| formula | space group | system | functional | average volume per atom [Å3/atom] | expt. |
|---|---|---|---|---|---|
| K2CuI | Cmcm | - | r²SCAN | 39.6 | - |
| ordered Sn0.25Si0.75 | Pmmn | - | r²SCAN | 23.4 | - |
| NaCuAl2O4 | R-3m | 2 + 2 superlattice | GAM | 9.8 | - |
| Sc3Ga | I4/mmm | - | r²SCAN | 21.2 | - |
| V4AlSnC2 | P-6m2 | - | PET-MAD-S 1.6 (machine-learned potential) | 12.7 | - |
| SrZnCdF6 | P312 | -1% biaxial strain in the (0001) plane | HSE06 | 15.5 | - |
| Pd3Ge | Pm-3m | - | HISS | 14.6 | - |
| FePt3B2 | Fmm2 | - | HSE06 | 11.8 | - |
| Al4N3P | P-43m | at 8 GPa | PET-OMat-S (machine-learned potential) | 12.2 | - |
| LiZrRuBi | F-43m | - | SevenNet-0+D3(BJ) (machine-learned potential) | 17.8 | - |
| caesium iodide (CsI) | P63/mmc | - | PBEsol | 55.8 | CsI (Pm-3m): volume 47.62 Å³/atom (diffraction) |
| SbTaO4 | Pnc2 | - | PBEsol | 13.3 | SbTaO4 (Pnna): volume 13.37 Å³/atom (diffraction) |
| Y3ZnIn2 | P4/mmm | - | r²SCAN | 25.1 | - |
| VMo3Cu4Al4 | I4mm | at 8 GPa | PBEsol | 13.1 | - |
| TiTa4Mo | P-1 | - | PBEsol | 17.0 | - |
| zinc silicon nitride (ZnSiN2) | R3m | at 3 GPa | PET-OMat-S (machine-learned potential) | 10.6 | - |
| Mg2Nb2O7 | C2/m | - | r²SCAN+rVV10 | 13.4 | - |
| ordered MgS0.8Se0.2 | I4/mmm | - | AM05 | 18.0 | - |
| BaZnPH | P3m1 | - | MACE-MPA-0+D3(BJ) (machine-learned potential) | 19.1 | - |
| Ga4SnSb2Te | I-42m | at 8 GPa | MS0 | 25.8 | - |
| RbScTe2 | R-3m | +0.5% uniaxial strain along [1-100] | LDA | 31.5 | - |
| Mg6LaZr | P4/mmm | - | PBEsol | 23.5 | - |
| MoNi3 | Pmmn | - | SevenNet-0 (machine-learned potential) | 11.9 | volume 11.90 Å³/atom (diffraction) |
| Mg4Te3O | P-43m | - | OFR2 | 25.7 | - |
| ordered Si0.5Ge0.5O2 | I-4 | 1 + 1 superlattice | vdW-DF-cx | 14.8 | - |
| Cd5ZnS4Te2 | Cm | - | Stillinger-Weber (force field) | 26.8 | - |
| AsGaO2S | P4mm | - | rVV10 | 15.0 | - |
| SnSi2O6 | Ima2 | - | r²SCAN | 14.8 | - |
| ScRuIn | I4mm | - | PET-OMat-S (machine-learned potential) | 18.5 | - |
| Au2AlBSe4 | I-4 | - | rVV10+U | 22.6 | - |
| SrMgGa3 | I-4m2 | - | vdW-DF3-opt1 | 21.6 | - |
| In3AlAs2Sb2 | P3m1 | at 6 GPa | GAM | 29.1 | - |